When CuPt-ordered GaP₀.₅As₀.₅ ((0001)-plane biaxial strain: +2.25%, cell clamped out of plane) is calculated with PET-MAD-S 1.6 (machine-learned potential) (remark: without LO-TO splitting), the highest-frequency Γ mode without LO–TO splitting is 333 1/cm. Experiment gives GaAs (P63mc) a highest zone-centre phonon of 267 cm⁻¹ (nanostructure, Raman scattering at room temperature). When wurtzite GaAs (P63mc) (+1.5% biaxial strain in the (0001) plane) is calculated with Tersoff (force field) (remark: without LO-TO splitting), the highest-frequency Γ mode without LO–TO splitting is 342 1/cm. When W₃TaN₄ (No. 25) is calculated with SevenNet-0 (machine-learned potential) (remark: without LO-TO splitting), the highest-frequency Γ mode without LO–TO splitting is 512 1/cm. When Ga4PAs3 (Amm2) (-3% biaxial strain in the (001) plane) is calculated with PET-OMat-S (machine-learned potential) (remark: without LO-TO splitting), the highest-frequency Γ mode without LO–TO splitting is 337 1/cm. When PbHgSSe (P3m1) is calculated with PET-MAD-S 1.6 (machine-learned potential) (remark: without LO-TO splitting), the highest-frequency Γ mode without LO–TO splitting is 261 1/cm. When PbCoH₃ (No. 63) is calculated with rVV10 (remark: without LO-TO splitting), the highest-frequency Γ mode without LO–TO splitting is 2397 1/cm. We ran MACE-MPA-0+D3(BJ) (machine-learned potential) on AsCl₃ (butter of arsenic) (No. 19) (remark: without LO-TO splitting) and found that its highest-frequency Γ mode without LO–TO splitting is 406 1/cm. We ran PET-MAD-S 1.6 (machine-learned potential) on In₂PtLi (No. 225) (remark: without LO-TO splitting) and found that its highest-frequency Γ mode without LO–TO splitting is 302 1/cm. When wurtzite MgTe (P63mc) (+0.8% biaxial strain in the (11-20) plane) is calculated with DFT-PBE (remark: without LO-TO splitting), the highest-frequency Γ mode without LO–TO splitting is 253 1/cm. When orthorhombic calcium dichloride (No. 58) is calculated with PW91 (remark: without LO-TO splitting), the highest-frequency Γ mode without LO–TO splitting is 239 1/cm. In the lab, RuTe2 (Pa-3) shows a highest zone-centre phonon of 247 cm⁻¹ (single crystal, 80 K, far-infrared reflectance peak). When orthorhombic ruthenium ditelluride is calculated with DFT-PBE (remark: without LO-TO splitting), the highest-frequency Γ mode without LO–TO splitting is 232 1/cm. Experimentally, SnO2 (rutile, P42/mnm) at ambient pressure has a highest zone-centre phonon of 776 cm⁻¹ (B2g Raman). We ran rigid-ion Morse (force field) on rutile SnO2 (P42/mnm) (at 5 GPa) (remark: without LO-TO splitting) and found that its highest-frequency Γ mode without LO–TO splitting is 887 1/cm. When TiSi (Cmmm) (+1.6% biaxial strain in the (010) plane) is calculated with DFT-PBE (remark: without LO-TO splitting), the highest-frequency Γ mode without LO–TO splitting is 338 1/cm. We ran PBE+D3(BJ) on HfSSe (No. 12) (shear strain of +2.25% between the [010] and [001] directions) (remark: without LO-TO splitting) and found that its highest-frequency Γ mode without LO–TO splitting is 309 1/cm. When MgCdSn2P4 (I-4) is calculated with PET-OMat-S (machine-learned potential) (remark: without LO-TO splitting), the highest-frequency Γ mode without LO–TO splitting is 349 1/cm. When Pb2SnNb3O9 (P4/mmm) is calculated with MACE-MPA-0 (machine-learned potential) (remark: without LO-TO splitting), the highest-frequency Γ mode without LO–TO splitting is 468 1/cm. When TiSiC2 (P3m1) (+0.5% uniaxial strain along [0001]) is calculated with PET-MAD-S 1.6 (machine-learned potential) (remark: without LO-TO splitting), the highest-frequency Γ mode without LO–TO splitting is 787 1/cm. We ran PET-OMat-S (machine-learned potential) on PdCoFe₂ (No. 123) (remark: without LO-TO splitting) and found that its highest-frequency Γ mode without LO–TO splitting is 243 1/cm. We ran DFT-PBEsol on ordered Ba₀.₅Sr₀.₅TiO₃ (No. 38) (remark: without LO-TO splitting) and found that its highest-frequency Γ mode without LO–TO splitting is 718 1/cm. We ran SevenNet-0 (machine-learned potential) on Zr₂SnBaO₆ (No. 25) (remark: without LO-TO splitting) and found that its highest-frequency Γ mode without LO–TO splitting is 637 1/cm. We ran DFT-PBEsol on ordered Ga₀.₂Sc₀.₈N (No. 87) (remark: without LO-TO splitting) and found that its highest-frequency Γ mode without LO–TO splitting is 570 1/cm. We ran DFT (LDA) on Al₂RhIr (No. 123) (remark: without LO-TO splitting) and found that its highest-frequency Γ mode without LO–TO splitting is 439 1/cm. We ran PET-MAD-S 1.6+D3(BJ) (machine-learned potential) on BaSr3F8 (R-3m) (remark: without LO-TO splitting) and found that its highest-frequency Γ mode without LO–TO splitting is 358 1/cm. When FeSrNO₂ (No. 123) is calculated with PET-OMat-S (machine-learned potential) (remark: without LO-TO splitting), the highest-frequency Γ mode without LO–TO splitting is 523 1/cm. In the lab, Si (Fd-3m) shows a highest zone-centre phonon of 520 cm⁻¹ (Raman scattering). When diamond cubic Si (Fd-3m) is calculated with LAK (remark: without LO-TO splitting), the highest-frequency Γ mode without LO–TO splitting is 520 1/cm. Measurements on AlN (F-43m) find a highest zone-centre phonon of 646 cm⁻¹ (film, infrared spectroscopic ellipsometry). When AlN (aluminium nitride) (No. 216) ((111)-plane biaxial strain: +2%, cell clamped out of plane) is calculated with DFT (r2SCAN) (remark: without LO-TO splitting), the highest-frequency Γ mode without LO–TO splitting is 640 1/cm. We ran SevenNet-0 (machine-learned potential) on ordered ScGa₀.₅Al₀.₅O₃ (No. 8) (remark: without LO-TO splitting) and found that its highest-frequency Γ mode without LO–TO splitting is 756 1/cm. When CdI2-type hafnium(IV) selenide ((0001) plane strained biaxially by -0.8%) is calculated with optB88-vdW (remark: without LO-TO splitting), the highest-frequency Γ mode without LO–TO splitting is 224 1/cm. We ran MACE-MPA-0 (machine-learned potential) on SnCdNa₂ (No. 194) (remark: without LO-TO splitting) and found that its highest-frequency Γ mode without LO–TO splitting is 166 1/cm. We ran MACE-MPA-0+D3(BJ) (machine-learned potential) on PbZnCdO₄ (No. 51) (remark: without LO-TO splitting) and found that its highest-frequency Γ mode without LO–TO splitting is 563 1/cm. Experiment gives KCl (Fm-3m) at ambient pressure a highest zone-centre phonon of 145.4 cm⁻¹. We ran DFT (r2SCAN) on KCl (muriate of potash) (at a pressure of 4 GPa) (remark: without LO-TO splitting) and found that its highest-frequency Γ mode without LO–TO splitting is 199 1/cm. We ran SevenNet-l3i5 (machine-learned potential) on BaSnN2C2S2Cl2 (Pm) (remark: without LO-TO splitting) and found that its highest-frequency Γ mode without LO–TO splitting is 2066 1/cm.